Computed values

* orthorhombic Rb2V2BrCl5 (space group Amm2, no. 38): HSE03 (remark: not the ground state; doubtful: it relaxed to a cell whose proportions differ from the given one's by over 8%) magnetization M 0.60 Bohr magnetons per atom
* tetragonal Sr4Sc4In3Ga (space group I4mm, no. 107), +1% [110] uniaxial strain: r²SCAN minimum optical phonon frequency ω_min at the Γ point (imaginary modes negative) 59.78 cm⁻¹
* rhombohedral In2Ga2AlAs5 (space group R3m, no. 160): PET-OMAD-S (machine-learned potential) (remark: without LO-TO splitting) highest-frequency Γ mode without LO–TO splitting 354 cm⁻¹
* trigonal Pt7Ni2 (space group P-31m, no. 162): MEAM (force field) K_0 266 GPa
* trigonal Ga2Al2N3As (space group P3m1, no. 156), biaxial ε_∥ = +2%, (0001) plane: rMS-RPBEl N(E) within ~0.2 eV of E_F 0.108 states/eV per atom, ΔE vs. the undeformed cell 7.979 meV per atom, average in-plane stress (tensile positive) 4.321 GPa
* AlSb, 3 GPa: GLLB-SC calculated E_g 1.93 eV; vs experiment: AlSb (sphalerite, F-43m) at ambient pressure: band gap = 1.6 eV (298 K)
* trigonal MgHgZnSe3 (space group P3m1, no. 156), biaxial ε_∥ = -1%, (11-20) plane: LDA ΔE vs. the undeformed cell 1.367 meV per atom, average in-plane stress (tensile positive) -0.875 GPa
* tetragonal NbRhIr2 (space group P4/mmm, no. 123): rSCAN ΔE_f -0.66 eV per atom
* tetragonal Bi2O2Te (space group I4/mmm, no. 139), biaxial ε_∥ = +1.6%, (110) plane: MN12-L calculated E_g 0.00 eV
* anticotunnite Li2O, -0.8% [100] uniaxial strain: HSE06 calculated E_g 7.55 eV; vs experiment: unstrained Li2O (Fm-3m): band gap = 8.0 eV (single crystal)
* tetragonal Tl2AsF5 (space group I4mm, no. 107): PET-MAD-S 1.6 (machine-learned potential) volume per atom 19.0 Å³/atom
* hexagonal Nb4MoC2N3 (space group P-6m2, no. 187): PBEsol ΔE_f -0.91 eV per atom
* Ti3SbGa2N2 (space group P3m1): r²SCAN volume per atom 15.6 Å³/atom
* trigonal Sc3Te2Se (space group P-3m1, no. 164), -1.5% [0001] uniaxial strain: r²SCAN minimum optical phonon frequency ω_min at the Γ point (imaginary modes negative) 97.92 cm⁻¹
* tetragonal CrMn2Pt (space group P4/mmm, no. 123): optB88-vdW (remark: doubtful) ΔE_f -0.17 eV per atom
* cubic Ni4Mg3In5 (space group P-43m, no. 215): HISS calculated E_g 0.00 eV
* Lu3NbO7 (space group Cmcm): B3LYP volume per atom 12.9 Å³/atom
* tetragonal RuRh2Pt (space group I-4m2, no. 119), +1.5% [001] uniaxial strain: PBEsol volume per atom 13.9 Å³/atom
* tetragonal CdMgSe2 (space group P4/mmm, no. 123), same cell size and shape as CdMgS2: LDA N(E) within ~0.2 eV of E_F 0.134 states/eV per atom
* tetragonal Ti2Cd (space group I4/mmm, no. 139): HISS calculated E_g 0.00 eV
* PbH4O2BrCl (space group Cm): PBEsol reciprocal of the direction-averaged inverse hole effective mass 1.802 m0, Voigt–Reuss–Hill shear modulus 2.47 GPa, isotropic Young's modulus in the Voigt–Reuss–Hill (VRH) scheme 6.78 GPa, ν (Hill average) 0.371, polycrystalline longitudinal elastic wave velocity v_l 1.867 km/s
* orthorhombic MoW2H3 (space group Cmcm, no. 63): MACE-MPA-0 (machine-learned potential) volume per atom 8.9 Å³/atom
* monoclinic Ba4ZnCd (space group P2/m, no. 10): PBEsol N(E) within ~0.4 eV of E_F 1.011 states/eV per atom, highest Γ-point phonon frequency of the simulation cell 97.66 cm⁻¹, ΔE_mix vs. I4/mmm Ba2Zn and I4/mmm Ba2Cd 6.336 meV per atom
* zinc-blende BeTe, -1.5% [110] uniaxial strain: GFN1-xTB (tight binding) (remark: without LO-TO splitting) highest-frequency Γ mode without LO–TO splitting 638 cm⁻¹; vs experiment: BeTe (F-43m): highest zone-centre phonon = 461 cm⁻¹ (film, Raman scattering)
* tetragonal Mg2Mn2SeTe3 (space group P-4m2, no. 115): PBEsol (remark: not the ground state) minimum optical phonon frequency ω_min at the Γ point (imaginary modes negative) 37.03 cm⁻¹
* monoclinic Sc2InAlN4 (space group P2/m, no. 10): PBEsol minimum optical phonon frequency ω_min at the Γ point (imaginary modes negative) 147.9 cm⁻¹, relative permittivity ε_r (electronic contribution, averaged over directions) 8.433, orientationally averaged refractive index in the long-wavelength limit 2.904
* tetragonal MgCo2Al3 (space group P4/mmm, no. 123): r²SCAN volume per atom 13.7 Å³/atom
* cubic Cs2LiBiCl6 (space group Fm-3m, no. 225), same cell size and shape as Cs2LiYCl6: LDA calculated E_g 3.41 eV
* MgAg6Al (space group P4/mmm): rev-vdW-DF2 ΔE_f -0.12 eV per atom
* tetragonal Sc2NbGaC (space group P4/mmm, no. 123): BEEF-vdW N(E) within ~0.2 eV of E_F 0.634 states/eV per atom
* orthorhombic CaMgRh2C2 (space group Fmmm, no. 69): PBEsol volume per atom 14.6 Å³/atom
* tetragonal MoAu3Zn2 (space group P4/mmm, no. 123), same cell size and shape as MoRh3Zn2: PBEsol N(E) within ~0.2 eV of E_F 0.401 states/eV per atom, ħω_p (directional average) 6.704 eV, free-carrier plasma energy in the ab plane 7.386 eV, c-axis Drude plasma frequency 5.073 eV, bulk resistivity × MFP, directional mean 8.831 10⁻¹⁶ Ω m², ρλ figure of merit for basal-plane transport 7.467 10⁻¹⁶ Ω m²